Calculated properties

[PBEsol] Ba₂CdH₆ (I4/mmm, tetragonal), zinc substituting for cadmium (Zn_Cd), 1 in 5: substitutional energy = -0.35 eV
[r2SCAN] monoclinic Gd₂O₃, cerium substituting for gadolinium (Ce_Gd) (site 2 of 3), 1 in 12 (remark: doubtful: it includes the strain energy of another functional's geometry): substitutional energy = 0.28 eV
[PET-OMAD-S (machine-learned potential)] NaAgC₂ (P4/mmm, tetragonal): enthalpy of formation = 0.49 eV atom⁻¹
[PBEsol] In6AlGaSb8 (Amm2): enthalpy of formation = -0.08 eV atom⁻¹
[r2SCAN] Ta₄WMo (P4/mmm, tetragonal): N(E) within ~0.2 eV of E_F = 0.930 states/eV per atom
[MACE-MPA-0+D3(BJ) (machine-learned potential)] GaAl₇P₃As₅ (Pm, monoclinic), neutral vacancy on the aluminum sublattice (V_Al) (site 6 of 7), 32-atom cell, from the pure elements: formation enthalpy = 3.70 eV
[SevenNet-0 (machine-learned potential)] ErOs₂Si₂ (I4/mmm, tetragonal): average volume per atom = 16.7 Å³/atom [expt.: volume = 16.31 Å³/atom (diffraction)]
[PBEsol] C15 Laves phase TaV₂, manganese substituting for tantalum (Mn_Ta), 1 in 8: substitutional energy = 0.85 eV
[MACE-MPA-0 (machine-learned potential)] Y2Pt6P (R-3m): average volume per atom = 17.8 Å³/atom
[MACE-MPA-0 (machine-learned potential)] ZrCuSn (P63mc), (11-20) surface, 8.8 Å film: specific surface energy = 1.32 J/m2
[HSE06] TaCrGaC(11-20) slab (P-3m1, trigonal), 7.5 Å film: N(E) within ~0.2 eV of E_F = 0.313 states/eV per atom, spin polarization around the Fermi energy = 21.59 %, largest single-site spin moment (m_max) = 2.945 Bohr magnetons
[HISS] EuIn4, (110) film, about 9 Å thick: net magnetic moment μ = 1.45 Bohr magnetons per atom
[r2SCAN] In₄AlPAs₄(100) slab (I-4m2, tetragonal), 8.4 Å film: electron affinity χ = 3.87 eV
[r2SCAN+rVV10] CoCuIn2 (P6/mmm), Cd substituting for In (next to 6 Cu), 1 in 18 (remark: doubtful): net spin magnetic moment per cell = 13.19 Bohr magnetons
[LDA+U] RbAmO₂F₂(11-20) slab (R-3m, rhombohedral), 6.3 Å film: IP = 5.42 eV
[r2SCAN+rVV10] InCr₃VTe₈ (R3m, rhombohedral), neutral chromium-on-tellurium antisite defect (Cr_Te) (next to 2 Cr and 1 V), 26-atom cell: N(E) within ~0.4 eV of E_F = 0.281 states/eV per atom, spin polarization around the Fermi energy = 92.31 %, net spin magnetic moment per cell = 27.96 Bohr magnetons, largest single-site spin moment (m_max) = 4.049 Bohr magnetons
[PBEsol] Pd₃Te₂(010) slab (Ibam, orthorhombic), 21.9 Å film: specific surface energy = 0.46 J/m2
[rVV10] SbAsS₃ (Pnma, orthorhombic), chlorine substituting for sulfur (Cl_S) (2-fold site), 1 in 24 (remark: doubtful): substitutional energy = -0.15 eV
[PBEsol] Bi₂Sb₂Se₃Te₃, neutral antimony-on-tellurium antisite defect (Sb_Te) (6-fold site) in a sheet, 20-atom cell: calculated energy separation between the highest filled and lowest empty states = 0.000 eV
[r2SCAN+D3(BJ)] PtS₂Cl₂ (C2/m, monoclinic), sheet, 4 layers: IP = 7.10 eV
[PBEsol] NaFeO₆I(11-20) slab (P312, trigonal), 5.0 Å film: net magnetic moment μ = 0.44 Bohr magnetons per atom
[MACE-MPA-0 (machine-learned potential)] Ba₂Hf₃O₈ (C2/m, monoclinic): average volume per atom = 16.7 Å³/atom
[optB86b-vdW] YZr₂N₃(001) slab (I4/mmm, tetragonal), 13.9 Å film: N(E) within ~0.2 eV of E_F = 0.274 states/eV per atom
[r2SCAN+SOC] pyrite-type SnO₂ (Pa-3, cubic), tellurium substituting for tin (Te_Sn), 1 in 8: substitutional energy = 3.40 eV
[HSE06] Sc₂Te₃ (C2/c, monoclinic): calculated lowest direct band-gap energy E_dir = 0.991 eV
[PBEsol] W₈Ru (I4/mmm, tetragonal): enthalpy of formation = 0.09 eV atom⁻¹
[HSE06] La5NS4 (R-3m): N(E) within ~0.2 eV of E_F = 0.380 states/eV per atom
[r2SCAN] Au₄InP₁₀ (R3m, rhombohedral), neutral vacancy on the gold sublattice (V_Au) (3-fold site), 30-atom cell: N(E) within ~0.4 eV of E_F = 0.294 states/eV per atom
[HSE06] BaMg, (101) film, about 12 Å thick, with La for the outermost Ba: calculated band-gap energy = 0.00 eV
[LDA] RbLiGeF6 (P312): Voigt–Reuss–Hill shear modulus = 16.51 GPa, VRH Young's modulus = 43.30 GPa, C11 = 60.94 GPa, C12 = 28.13 GPa, C13 = 26.74 GPa
[SCAN+rVV10] SrMg5Y4 (P4/mmm): N(E) within ~0.4 eV of E_F = 0.954 states/eV per atom
[PBEsol] In₂Ga₂AlN₅ (Cm, monoclinic): calculated largest eigenvalue gap in the neighborhood of the Fermi level = 0.783 eV, calculated energy separation between the highest filled and lowest empty states = 0.783 eV